First-principles data

Bi1 Sb1 Te3 (R3m), isolated sheet, 3-layer slab by PBE+D3(BJ) (remark: doubtful) -> ionization potential 4.77 eV
wurtzite InN (P63mc) by HSE06+D3(BJ) -> computed minimum direct energy gap 0.590 eV; vs experiment: band gap 0.69 eV (wurtzite, 0 K)
S1 Se1 Zr1, isolated sheet by DFT (PBE) -> unit-cell edge length a 3.739 Å, avg. NN distance r_NN 2.616 Å, thickness d from the bottommost to the topmost atom 3.251 Å, mean separation ⟨d⟩ between sulfur and its 3 closest neighbors 2.577 Å, mean separation ⟨d⟩ between selenium and its 3 closest neighbors 2.703 Å
B1 YN by DFT (r2SCAN) -> atomic volume 14.7 Å³ per atom; vs experiment: volume 14.50 Å³/atom (diffraction)
Bi2 Mn1 Te4 (R-3m) by DFT-LDA -> maximum local spin moment 4.410 μ_B; vs experiment: ordered moment 4.04 μB (for Mn, 10 K, neutron powder diffraction)
Mo1 O1 S3 W1, isolated sheet by DFT (PBEsol) -> mixing energy relative to isostructural WMoO4 and WMoS4 sheets 47.61 meV atom⁻¹
NaLi2N3C3O3 (Cm) by DFT (PBEsol) (remark: doubtful) -> hole effective mass (harmonic mean over directions) 2.450 m₀
Li2 Te1, (111) surface slab, ~11 Å thick, outermost Li replaced by Na by HSE03 -> electron affinity χ 1.16 eV
SrCaTe2 (P4/mmm), (110) surface, 19.4 Å film by DFT (r2SCAN) -> computed minimum direct energy gap 2.153 eV
ordered Sn0.375Ge0.625 (P-43m) by DFT (r2SCAN) -> DOS near E_F (about ±0.4 eV) 0.046 states/eV per atom, Voigt–Reuss–Hill shear modulus 38.53 GPa, polycrystalline Young's modulus (Hill) 94.47 GPa, enthalpy of mixing ΔH_mix with respect to pure Fd-3m tin and Fd-3m germanium 45.67 meV atom⁻¹, isotropic Poisson ratio (VRH) 0.226, empirical-model Hv 5.819 GPa
(100) Cl1 Cs1 O3 surface (Pmn21), 13.1-Å-thick slab by HSE06@PBE -> electron affinity χ 0.82 eV
Ge1 Sb2 Te4 (R-3m), Te-site Br (Br_Te) (next to 3 Sb and 3 Te), 1-in-16 replacement by DFT (PBEsol) -> unit-cell edge length a 4.245 Å, cell parameter along the c axis 38.87 Å, ⟨d_NN⟩ (dopant site, 6-fold coordination) 3.265 Å, volume change per atom 0.108 %